Simulation summary

Formula & Space group & Case & Theory & Remark & Result & expt. \\
\hline
CaLa2TiO6 & R-3 & - & r²SCANh & - & calculated VBM–CBM gap 4.7 eV & - \\
ordered Mg0.5Zn0.5O & P4/mmm & +0.5% uniaxial strain along [110] & rigid-ion Morse (force field) & - & cell volume per atom 9 Å3/atom & - \\
Be2SnGeP4 & I-4 & - & DFT-PBEsol & - & Debye temperature derived from elastic moduli 486.1 K & - \\
Ba4N2HI & R-3m & +0.75% uniaxial strain along [0001] & r²SCANh & - & calculated minimum direct band gap 2.041 eV & - \\
LiHS (lithium hydrosulfide) & Ama2 & - & PBE0 & without LO-TO splitting & highest Γ-point phonon frequency 2684 cm⁻¹ & - \\
RbNa2AgO2 & Pnnm & - & DFT-PBEsol & - & E_form -1.0 eV/atom & - \\
Zr3Zn & Pm-3n & - & WC & - & calculated VBM–CBM gap 0.0 eV & - \\
Mg2CdHgZn2Te6 & P2 & - & AM05 & - & electron band mass 0.06 m_0 & - \\
NaLi2BiBr6 & R-3 & - & DFT-r2SCAN & without LO-TO splitting & highest Γ-point phonon frequency 251 cm⁻¹ & - \\
Ti3Ni & P4/mmm & - & WC & doubtful: it includes the strain energy of another functional's geometry & E_form -0.2 eV/atom & - \\
BaAs2Te4 & R-3m & - & DFT (LDA) & - & G_Hill 28.76 GPa; VRH-averaged elastic modulus E 72.81 GPa; stiffness matrix element C11 85.06 GPa; stiffness matrix element C12 21.90 GPa; stiffness matrix element C13 42.65 GPa; stiffness matrix element C33 85.51 GPa & - \\
wolframite-type magnesium molybdate & P2/c & - & DFT-HSE06 & - & electron band mass 1.71 m_0 & - \\
AgScS2 & P-4m2 & - & DFT-r2SCAN & - & hole eff. mass (directional harmonic avg.) 1.069 m_0 & - \\
InFeVBr6 & P312 & - & DFT-HSE06 & not the ground state; doubtful & calculated VBM–CBM gap 0.5 eV & - \\
SrAg2GaSi & I4mm & - & DFT-PBEsol & without LO-TO splitting & highest Γ-point phonon frequency 300 cm⁻¹ & - \\
NbP2 (niobium diphosphide) & C2/m & +3.6% uniaxial strain along [010] & DFT-PBEsol & - & energy relative to the unstrained structure 14.25 meV per atom; uniaxial stress (+ tensile, − compressive) 7.602 GPa & - \\
Ca3S2Te & P-3m1 & -1.5% biaxial strain in the (0001) plane & DD-r²SCANH & - & calculated minimum direct band gap 3.307 eV & - \\
Ga3PAs2 & I-4m2 & +1.2% biaxial strain in the (001) plane & WC & - & cell volume per atom 22 Å3/atom & - \\
Au7Cu & Fmmm & - & EAM (force field) & - & cell volume per atom 16 Å3/atom & - \\
Hf3N4 & Fd-3m & - & optB88-vdW & - & calculated minimum direct band gap 1.114 eV & Hf3N4 (cubic Th3P4 type, I-43d): band gap 1.8 eV (nearly direct; spectroscopy combined with theory, soft X-ray spectroscopy) \\
Sc2AsSe & R-3m & - & DFT-r2SCAN & - & calculated VBM–CBM gap 0.0 eV & - \\
CaTlSbBr5Cl & P1 & - & ωB97X & - & calculated VBM–CBM gap 7.4 eV & - \\
SrCa5Te6 & C2/m & - & DFT-PBEsol & - & cell volume per atom 32 Å3/atom & - \\
KAuSe & Pnma & - & evGW0@r²SCAN & - & calculated VBM–CBM gap 3.4 eV & - \\
Li2InAlS2Se2 & P1 & - & HISS & - & electron band mass 0.32 m_0 & - \\
Au2Ge2BiSb & Pm & +1% uniaxial strain along [001], other dimensions held & WC & - & DOS within ~0.2 eV of E_F 0.463 states/eV per atom & - \\
beta-indium monoselenide & - & +0.5% uniaxial strain along [11-20] & DFT (LDA) & - & calculated VBM–CBM gap 0.2 eV & unstrained InSe (P63/mmc): band gap 1.34 eV (single crystal, 17 K, optical absorption edge) \\
Hf3Si2 & P4/mbm & -0.5% biaxial strain in the (001) plane & DFT-PBEsol & - & DOS within ~0.2 eV of E_F 0.708 states/eV per atom; energy relative to the unstrained structure 0.574 meV per atom; avg. in-plane stress (+ = tension) -1.212 GPa & - \\
VS2 (vanadium disulfide) & R-3m & +1.6% biaxial strain in the (0001) plane & LDA (VWN) & - & net magnetic moment μ 0.0 Bohr magnetons per atom & - \\
CuAg2C3N3S3 & Cm & +2.4% biaxial strain in the (001) plane & DFT-PBEsol & - & ε(0) 6 & - \\
AgCuIn2S4 & I-42m & - & SevenNet-l3i5 (machine-learned potential) & - & lowest optical-branch frequency at the BZ center (negative for an imaginary mode) 46.65 cm⁻¹ & - \\
Ti5Cu & Cmmm & - & PET-MAD-S 1.6 (machine-learned potential) & - & E_form 0.0 eV/atom & - \\